First-principles data

With r2SCAN, we obtain for Ag₄ScSn₃Te₈ in R-3m a mass density of 6.65 g/cm³, an energy relative to the most stable decomposition products of 15 meV atom⁻¹, a cohesive energy of 3.08 eV per atom and a density of states at the Fermi level of 0.24 per eV per atom.
With r2SCAN, we obtain for the (001) face of BeSiN₂ (beryllium silicon nitride) in P-4m2 a surface energy γ of 2.90 J m⁻².
Calculations on spinel MgRh₂O₄ in Fd-3m (spin-unpolarized) with r2SCAN yield a mass density of 6.26 g/cm³ and a cohesive energy of 4.92 eV per atom.
With a fit to the RPA's screening (on r2SCAN's bands), we obtain for Ca₂MoTeO₈ in P2 an inverse screening length μ of 1.41 Å⁻¹.
With r2SCAN, we obtain for Y₃Ge₈ (010) in Immm a surface energy γ of 0.75 J m⁻².
With RPBE, we obtain for Co₈Pt₁₆BP₃ (001) in P4/mmm (slab: large) a H₂O adsorption energy using the revised PBE functional of Hammer, Hansen and Nørskov of -0.04 eV.
Calculations on Ca2Eu(BO3)2 in C2/c with r2SCAN yield a ΔE_f of -3.10 eV per atom.
Calculations on Nd₂PdO₄ in I4/mmm with HSE06 (remark: 4f levels left out) yield a calculated E_gap of 0.60 eV.
Calculations on BeCdPo₂ in I-42d with r2SCAN+rVV10 yield a rigidity modulus of 20 GPa and a modulus of elasticity of 52 GPa.
With r2SCAN, we obtain for BaSc8Sn2Te8 in P2/m a rigidity modulus of 28 GPa and a modulus of elasticity of 69 GPa.
With r2SCAN, we obtain for SrGeF6 in R-3 a calculated E_gap of 6.87 eV.
With r2SCAN+U, we obtain for spinel zinc ferrite in Fd-3m a highest magnetic moment on any atom of 4.01 μ_B, a magnetization of 0.00 T and an energy change from FM to the most stable non-FM ordering of -6 meV per magnetic atom. Experimentally, ZnFe2O4 (Fd-3m) has an ordered moment of 3 μB (single crystal, for Fe, 6 K, single-crystal neutron diffraction). Experimentally, ZnFe2O4 (spinel, Fd-3m) has a saturation magnetisation of 0.088 T (film, nanostructure, sputtered, annealed 500 C in air, nanocrystalline, residual cation disorder, field in plane).